DFT results

[r2SCAN] TlCdVO4 in R3: volume = 19 Å³/atom
[HSE06] NaHf2NF6 in C2/m: volume = 12 Å³/atom
[r2SCAN] Ba3Dy4O9 in R3: volume = 17 Å³/atom [observed: volume = 17.13 Å³/atom (diffraction)]
[r2SCAN] PaPtSi in P63/mmc: volume = 20 Å³/atom
[r²SCAN+rVV10] Bi2InTe3Cl3 in P31m: volume = 32 Å³/atom
[r²SCAN+rVV10] NaTl3Be2F8 in P-3m1: volume = 15 Å³/atom
[r2SCAN] NiMn2PN4 in Cm: volume = 10 Å³/atom
[HSE06] Li2SrMgF6 in R-3: volume = 13 Å³/atom
[r²SCAN+U+rVV10] Rb2MnF5 in P4/mmm: volume = 18 Å³/atom
[r2SCAN] Pt4Sn6As3Te3 in R3: volume = 25 Å³/atom
[HSE06+D3] VOF3 in P42nm: volume = 13 Å³/atom [observed: VOF3 (P21/c): volume = 13.02 Å³/atom (183 K, diffraction)]
[r²SCAN+D4] N3S4Cl in Cmcm: volume = 20 Å³/atom
[r2SCAN] TiFeCoGe in P4/nmm, no spin: volume = 12 Å³/atom
[r2SCAN] ordered NiTe0.25S1.75 in R3: volume = 16 Å³/atom
[r²SCAN+rVV10] KNaBiAs in P21/c: volume = 32 Å³/atom
[PBE] full-Heusler Ru2VGa: volume = 14 Å³/atom